Simulation summary

Within r2SCAN meta-GGA, Cs$_4$CdPb$_3$Br$_{12}$ (Im$\bar{3}$m) (biaxially strained by -1.2% in the (001) plane) is found to have an electron effective mass of 0.30 m_0. Li$_6$NBr$_3$ (Fm$\bar{3}$m) (at 12 gigapascals) was studied in SevenNet-0 (machine-learned potential), where its lowest optical phonon frequency at Γ (imaginary shown as negative) equals -277.0 cm-1. Within rev-vdW-DF2, Ge4SSe2Te (Pm) (-0.75% uniaxial strain along [010]) (remark: doubtful: the k-points may have missed a band edge, or a crossing of bands) is found to have an electron effective mass of 0.28 m_0. Within DFT (PBEsol), W$_2$MoO$_9$ (Cmmm) (biaxially strained by +2% in the (001) plane) is found to have an average volume per atom of 15.6 Å³/atom. zinc-blende HgSe (F$\bar{4}$3m) (biaxially strained by -0.75% in the (001) plane) was studied in r2SCAN meta-GGA, where its density ρ equals 7.882 g/cc, its mean distance to the closest neighbouring atom equals 2.675 Å, its minimum first-shell distance around Hg equals 2.675 Å, its distance from mercury to the furthest atom in its first coordination sphere equals 2.675 Å and its ε$_⊥$ (normal to the (001) plane) equals 1.153 %. When unstrained HgSe (zincblende, F-43m) is measured, the density is 8.2 g/cm³ (300 K). TiWSi$_4$ (F222) was studied in DFT (PBEsol), where its unit cell dimension a equals 4.648 Å, its cell length b equals 8.194 Å, its lattice parameter c equals 8.525 Å, its density ρ equals 7.039 g/cc and its mean distance to the closest neighbouring atom equals 2.502 Å. In$_3$GaSe$_4$ (P3m1) was studied in PBE+D3(BJ), where its average volume per atom equals 28.2 Å³/atom. Within RPBE, Fe$_5$Co$_6$Pt (Pmmm) is found to have a near-Fermi-level density of states (DOS, window half-width ≈ 0.4 eV) of 0.790 states/eV per atom, a spin polarization near E$_F$ of -46.42 % and a maximum local spin moment of 2.664 Bohr magnetons. SnSiS$_4$ (I$\bar{4}$) was studied in DFT (PBE), where its electron effective mass equals 0.44 m_0. Within optB88-vdW, WMoS$_4$ (P$\bar{6}$m2) (under uniaxial strain of +1.2% in the [0001] direction) is found to have an elastic strain energy of 0.404 meV atom⁻¹ and a longitudinal stress in uniaxial tension (+) or compression (−) of 0.558 GPa. Within DFT (PBEsol), Li$_2$CuBi (Fm$\bar{3}$m) is found to have a unit cell dimension a of 6.406 Å, a density ρ of 7.237 g/cc, a mean distance to the closest neighbouring atom of 2.774 Å, a minimum first-shell distance around Li of 2.774 Å and a distance from lithium to the furthest atom in its first coordination sphere of 2.774 Å. ZrGeO4 (Cmmm) was studied in r2SCAN meta-GGA, where its average volume per atom equals 11.1 Å³/atom. As measured, ZrGeO4 (I41/a) has a volume of 10.41 Å³/atom (diffraction). Within DFT-LDA, Zn8S7Se (P3m1) (+3% uniaxial strain along [0001]) is found to have an elastic strain energy of 6.222 meV atom⁻¹ and a longitudinal stress in uniaxial tension (+) or compression (−) of 3.892 GPa. YScInAlO$_6$ (R3) was studied in SCAN, where its electron effective mass equals 0.46 m_0. Within DFT-LDA, layered CoLiO2 (R-3m, #166) is found to have an average volume per atom of 7.6 Å³/atom. As measured, it has a volume of 8.04 Å³/atom (298 K, diffraction). Within DFT (PBE), α-BeSO$_4$ (at 8 gigapascals) is found to have a lowest optical phonon frequency at Γ (imaginary shown as negative) of 223.1 cm-1 and a relative permittivity ε$_r$ (electronic contribution, averaged over directions) of 2.609.